Simulation summary

According to LDA, Ba3Mg2In7 [R-3m] has a density of states within about 0.4 eV of the Fermi level of 0.477 states/eV per atom.
According to GGA-PBEsol, a neutral cobalt vacancy (VCo) in CoAsO4 [Pnc2] (48-atom cell) has a net spin moment of the cell of 3 μB and a largest spin moment on one atom of 0.361 μB.
At the r2SCAN+rVV10 level, In2SiO5 [P-1] shows an energy of formation of -2.33 eV per atom.
At the r²SCAN level, the (110) surface of CaZn [Pm-3m] (15.3 Å film) shows a mean distance to the nearest neighbour of 3.077 Å, a distance between the film's outermost nuclei of 13.10 Å and a shortest distance between two atoms of 3.018 Å.
According to GGA-PBEsol, In2NAs(110) surface [Pmc21] (16.9 Å film) has a surface energy of 0.51 J/m².
According to r²SCAN, Rb2TeCl2Br4(101) surface [I4/m] (6.1 Å film) has a surface energy of 0.07 J/m².
According to AM05, cesium incorporated on the potassium sublattice (CsK) in orthorhombic perovskite potassium niobate (1 in 6) (remark: doubtful: it includes the strain energy of another functional's geometry) has a substitution energy of 1.06 eV.
At the MACE-MPA-0 (machine-learned potential) level, Mg3ScNi4 [P4/mmm] (remark: without LO-TO splitting) shows a top optical phonon of 302 cm⁻¹.
According to LDA, a sheet of Mo4ReS9Te [Cm] (1 layer) (remark: doubtful) has a work function of 4.04 eV.
At the GGA-PBEsol level, Ca2Pd2Al4SiGe [Amm2] shows a bulk modulus of 89 GPa.
At the r²SCAN level, a neutral lead-on-selenium antisite defect (PbSe) in Pb7S5Se2 [I4/mmm] (28-atom cell) shows a mean outward shift of the defect site's first shell of neighbours of 0.060 Å and a largest shift of a host atom of 0.346 Å.
According to r²SCAN, bromine incorporated on the phosphorus sublattice (BrP) in wurtzite gallium phosphide [P63mc] (1 in 18) has a calculated widest gap near the Fermi level of 1.354 eV and a calculated gap between filled and empty levels of 0.000 eV. As measured, GaP (P63mc) has a band gap of 2.19 eV (nanostructure, film, 10 K, photoluminescence excitation).
At the HSE level, a (001) film of ZrAuAl2 (about 13 Å thick (on the ordered crystal's own axes), with Ga for the outermost Al) shows a work function of 4.41 eV.
According to rVV10, a neutral platinum vacancy (VPt) (next to 6 Te) in Pt5Se6Te4 [P-1] (30-atom cell) has a density of states within about 0.4 eV of the Fermi level of 0.394 states/eV per atom.
At the PET-OMat-S (machine-learned potential) level, scandium incorporated on the tin sublattice (ScSn) in ZnSnBi2 [I-42d] (1 in 8) shows a substitution energy of -0.06 eV.
According to r²SCAN, the (100) surface of GeSc2Te4 [I-4m2] (8.8 Å film) has a surface energy of 0.30 J/m².